{"compound": "La2IrSi2", "space_group": "No. 55", "method": "GGA-PBE", "mean atomic volume [Å^3/atom]": 21}
{"compound": "NaFe3O2N2", "space_group": "P21", "method": "r2SCAN meta-GGA", "largest site-resolved magnetic moment [μ_B]": 3.42, "saturation magnetisation μ_0M_s [T]": 0.00, "energy change from FM to the most stable non-FM ordering [meV per magnetic atom]": -627}
{"compound": "CdZn3S4", "space_group": "Pmn21", "method": "r2SCAN meta-GGA", "calculated density [g/cm^3]": 4.34, "decomposition energy ΔEd (compound minus competing phases) [meV/atom]": 8, "E_coh [eV per atom]": 3.09}
{"compound": "Au2BeInAl", "space_group": "No. 186", "method": "r2SCAN meta-GGA", "calculated density [g/cm^3]": 9.79, "decomposition energy ΔEd (compound minus competing phases) [meV/atom]": 99, "E_coh [eV per atom]": 3.52, "electronic density of states at the Fermi level N(EF) [per eV per atom]": 0.32}
{"compound": "NaCo2Se2", "space_group": "No. 139", "method": "r2SCAN meta-GGA", "largest site-resolved magnetic moment [μ_B]": 2.19, "saturation magnetisation μ_0M_s [T]": 0.00, "absolute value of the spin polarization at EF [%]": 0.0, "energy change from FM to the most stable non-FM ordering [meV per magnetic atom]": -7.5}
{"compound": "PNH2Br3", "space_group": "No. 1", "method": "r2SCAN+D4", "decomposition energy ΔEd (compound minus competing phases) [meV/atom]": 196}
{"compound": "EuBeSi", "space_group": "No. 194", "method": "r2SCAN meta-GGA", "shear modulus μ [GPa]": 60, "tensile modulus [GPa]": 138}
{"compound": "NaEuTiO4", "space_group": "No. 63", "method": "r2SCAN meta-GGA", "mean atomic volume [Å^3/atom]": 15}
{"compound": "RbBiS2", "space_group": "R-3m", "method": "r2SCAN meta-GGA", "mean atomic volume [Å^3/atom]": 29}
{"compound": "mercury(II) fluoride (HgF2)", "space_group": "No. 186", "method": "GGA-PBE", "calculated density [g/cm^3]": 8.29, "decomposition energy ΔEd (compound minus competing phases) [meV/atom]": 47, "E_coh [eV per atom]": 2.19, "experiment": "HgF2 (Fm-3m): cohesive energy 2.25 eV per atom (heats of formation)"}
{"compound": "AcMnSi", "space_group": "No. 109", "method": "r2SCAN meta-GGA", "largest site-resolved magnetic moment [μ_B]": 3.85, "saturation magnetisation μ_0M_s [T]": 0.00, "energy change from FM to the most stable non-FM ordering [meV per magnetic atom]": -21}
{"compound": "iodine trifluoride (IF3)", "space_group": "No. 62", "method": "r2SCAN+D4", "ΔEf [eV per atom]": -1.4}
{"compound": "Ra4CuO5", "space_group": "No. 63", "method": "r2SCAN+rVV10", "mean atomic volume [Å^3/atom]": 21}
{"compound": "Sc2Ti2Mn3Fe5", "space_group": "No. 187", "method": "r2SCAN meta-GGA", "largest site-resolved magnetic moment [μ_B]": 2.95, "saturation magnetisation μ_0M_s [T]": 0.69, "absolute value of the spin polarization at EF [%]": 9}
{"compound": "VIrSi", "space_group": "No. 216", "method": "r2SCAN meta-GGA", "mean atomic volume [Å^3/atom]": 16}
{"compound": "CuFe3O6", "space_group": "No. 148", "method": "r2SCAN meta-GGA", "calculated density [g/cm^3]": 5.54, "decomposition energy ΔEd (compound minus competing phases) [meV/atom]": 16, "E_coh [eV per atom]": 4.90}
{"compound": "RbVWBr6", "space_group": "No. 156", "method": "r2SCAN+U+rVV10", "largest site-resolved magnetic moment [μ_B]": 2.51, "saturation magnetisation μ_0M_s [T]": 0.00, "energy change from FM to the most stable non-FM ordering [meV per magnetic atom]": -144}
{"compound": "gadolinium oxyhydride (GdHO)", "space_group": "No. 216", "method": "r2SCAN meta-GGA", "largest site-resolved magnetic moment [μ_B]": 6.86, "saturation magnetisation μ_0M_s [T]": 0.00, "energy change from FM to the most stable non-FM ordering [meV per magnetic atom]": -6}
{"compound": "CaAlGeH", "space_group": "No. 129", "method": "r2SCAN+rVV10", "ΔEf [eV per atom]": -0.6}
{"compound": "BiCdO2I", "space_group": "No. 38", "method": "an optimally tuned hybrid with spin-orbit coupling", "calculated electronic band gap [eV]": 2.9, "experiment": "BiCdO2I (alloy, I4/mmm): band gap 2.52 eV (nanostructure, optical absorption edge)"}
{"compound": "SiH3(OH)", "space_group": "No. 9", "method": "r2SCAN+D4", "mean atomic volume [Å^3/atom]": 11}
{"compound": "CaPbV2O6", "space_group": "No. 107", "method": "r2SCAN meta-GGA", "calculated density [g/cm^3]": 5.75, "decomposition energy ΔEd (compound minus competing phases) [meV/atom]": 71, "E_coh [eV per atom]": 5.66}
{"compound": "cesium tetrachloromercurate (Cs2HgCl4)", "space_group": "No. 139", "method": "HSE06 hybrid DFT", "calculated smallest valence-to-conduction band separation at the same k-point [eV]": 3.88}
{"compound": "EuInAlS4", "space_group": "Ama2", "method": "r2SCAN+U, with Eu²⁺ and U = 5 eV", "electronic band gap from Hubbard-corrected r2SCAN with 4f states included [eV]": 2.41}
{"compound": "CsH", "space_group": "Cmcm", "method": "HSE06 hybrid DFT", "calculated smallest valence-to-conduction band separation at the same k-point [eV]": 3.55, "experiment": "CsH (Fm-3m): band gap 4.4 eV (at zero pressure)"}
{"compound": "LiPbBr3", "space_group": "Cmcm", "method": "r2SCAN+rVV10", "calculated density [g/cm^3]": 5.80, "decomposition energy ΔEd (compound minus competing phases) [meV/atom]": -3, "E_coh [eV per atom]": 3.16}
{"compound": "TiVO4", "space_group": "No. 109", "method": "GGA-PBE", "total magnetic moment per atom [μB/atom]": 0.2}
{"compound": "KScO2", "space_group": "No. 227", "method": "r2SCAN meta-GGA", "ΔEf [eV per atom]": -2.9}
{"compound": "MgMn3AsCl5", "space_group": "No. 11", "method": "r2SCAN+U+rVV10", "largest site-resolved magnetic moment [μ_B]": 4.45, "saturation magnetisation μ_0M_s [T]": 0.00, "energy change from FM to the most stable non-FM ordering [meV per magnetic atom]": -65}
{"compound": "LaI2", "space_group": "P-3m1", "method": "r2SCAN+rVV10", "mean atomic volume [Å^3/atom]": 40, "experiment": "LaI2 (I4/mmm): volume 35.81 Å³/atom (diffraction)"}
{"compound": "NaInTe2", "space_group": "No. 140", "method": "an optimally tuned hybrid (PBE-based, with a spin-orbit correction)", "calculated lowest direct band gap minus fundamental band gap from the optimally tuned hybrid [eV]": 0.32}
{"compound": "Co2BeGe2", "space_group": "Pnma", "method": "r2SCAN meta-GGA", "shear modulus μ [GPa]": 90, "tensile modulus [GPa]": 232}